Simulation summary

SevenNet-l3i5+D3(BJ) (machine-learned potential) predicts that CsCl-type AuCs (Pm-3m) (+1.2% uniaxial strain along [001]) has an atomic volume of 38.6 Å³/atom. In the lab, unstrained AuCs (Pm-3m) shows a volume of 38.71 Å³/atom (diffraction).

PBE gives Tm4Ni13C4 (Cmmm) an atomic volume of 12.7 Å³/atom.

rev-vdW-DF2 gives hexagonal Br<sub>2</sub>MoP<sub>2</sub>W (P-6m2) (at 2 GPa) an atomic volume of 18.1 Å³/atom.

r²SCAN gives cubic CLuRu<sub>3</sub> (Pm-3m) an atomic volume of 13.8 Å³/atom.

PBEsol predicts that orthorhombic HfO<sub>6</sub>Sr<sub>2</sub>Ti (Pmm2) (+3% biaxial strain in the (100) plane) has an atomic volume of 13.4 Å³/atom.

PBEsol gives Sc2In3AlN6 (Pm) an atomic volume of 11.5 Å³/atom.

CHGNet 0.3.0 (machine-learned potential) gives CsCl-type CsI (Pm-3m) (at 8 GPa) an atomic volume of 36.8 Å³/atom. Experimentally, CsI (Pm-3m) at ambient pressure has a volume of 47.62 Å³/atom (diffraction).

MACE-MPA-0 (machine-learned potential) gives monoclinic Ge<sub>2</sub>Si<sub>2</sub>Ti<sub>3</sub>Zr (Pm) (+0.8% biaxial strain in the (010) plane) an atomic volume of 16.3 Å³/atom.

LDA predicts that NiAs-type MnSe has an atomic volume of 17.3 Å³/atom. When MnSe (P63mc) is measured, the volume is 24.70 Å³/atom (diffraction).

CHGNet 0.3.0 (machine-learned potential) gives rhombohedral Al<sub>3</sub>In<sub>2</sub>N<sub>7</sub>Sc<sub>2</sub> (R3m) an atomic volume of 10.6 Å³/atom.

PBE predicts that orthorhombic Cr<sub>3</sub>N<sub>4</sub>Zr (Cmmm) (at 9 GPa) has an atomic volume of 9.5 Å³/atom.

MEAM (force field) gives rhombohedral C<sub>3</sub>Si<sub>2</sub> (R3m) (+1% biaxial strain in the (0001) plane) an atomic volume of 9.0 Å³/atom.

PBE gives InAl2Sb3 (P1) (remark: doubtful: it relaxed to a cell whose proportions differ from the given one's by over 8%) an atomic volume of 32.1 Å³/atom.

PET-OMat-S (machine-learned potential) gives orthorhombic Al<sub>4</sub>AuPd (Cccm) an atomic volume of 17.0 Å³/atom.

PBEsol predicts that rhombohedral Al<sub>5</sub>BN<sub>6</sub> (R3) has an atomic volume of 9.6 Å³/atom.

MEAM (force field) gives MoPt2 (Immm) an atomic volume of 14.9 Å³/atom. When it is measured, the volume is 15.06 Å³/atom (diffraction).

r²SCAN predicts that monoclinic Hf<sub>2</sub>NiSi<sub>4</sub>Ti (Pm) has an atomic volume of 15.6 Å³/atom.

PBE gives inverse perovskite InNSc<sub>3</sub> an atomic volume of 17.9 Å³/atom. When it is measured, the volume is 17.60 Å³/atom (diffraction).

PBEsol gives Sc2CO (R-3m) (+0.8% biaxial strain in the (0001) plane) an atomic volume of 11.9 Å³/atom.

LDA gives rock salt HfN (Fm-3m) an atomic volume of 11.1 Å³/atom. In the lab, it shows a volume of 11.53 Å³/atom (diffraction).

MACE-MPA-0 (machine-learned potential) predicts that rhombohedral AlSe<sub>3</sub>Y (R32) (-1% biaxial strain in the (0001) plane) has an atomic volume of 24.7 Å³/atom.

r²SCAN predicts that orthorhombic HfNbSi<sub>4</sub>Ti<sub>2</sub> (Pmmm) (at 2 GPa) has an atomic volume of 15.3 Å³/atom.

GFN1-xTB (tight binding) gives rhombohedral Al<sub>4</sub>InP<sub>5</sub> (R3m) (-2% uniaxial strain along [0001]) an atomic volume of 22.3 Å³/atom.

PET-OMAD-S (machine-learned potential) predicts that beta-quartz O<sub>2</sub>Si (at 4 GPa) has an atomic volume of 13.4 Å³/atom. Experimentally, O2Si (P6222) at ambient pressure has a volume of 13.23 Å³/atom (diffraction).

EAM (force field) gives L11 CuPt (R-3m) an atomic volume of 12.8 Å³/atom.

PBEsol gives monoclinic Cr<sub>2</sub>S<sub>4</sub>Ti (C2/m) an atomic volume of 16.0 Å³/atom.

MACE-MPA-0+D3(BJ) (machine-learned potential) gives monoclinic AgCl<sub>4</sub>Ga (C2/m) an atomic volume of 23.7 Å³/atom.

MEAM (force field) gives trigonal Al<sub>3</sub>Pt<sub>2</sub> (P-3m1) (at 12 GPa) an atomic volume of 15.3 Å³/atom.

LDA gives trigonal Al<sub>10</sub>TaW (P312) an atomic volume of 15.2 Å³/atom.

PBEsol gives trigonal Cs<sub>2</sub>F<sub>6</sub>Ti (P-3m1) (-1.5% biaxial strain in the (0001) plane) an atomic volume of 17.9 Å³/atom. Experiment gives unstrained Cs2F6Ti (P-3m1) a volume of 18.59 Å³/atom (295 K, diffraction).

WC gives hexagonal BiHg<sub>2</sub>K<sub>2</sub>Sb (P-6m2) (at 1 GPa) an atomic volume of 33.2 Å³/atom.

PBEsol gives antiperovskite CInLa<sub>3</sub> an atomic volume of 28.0 Å³/atom.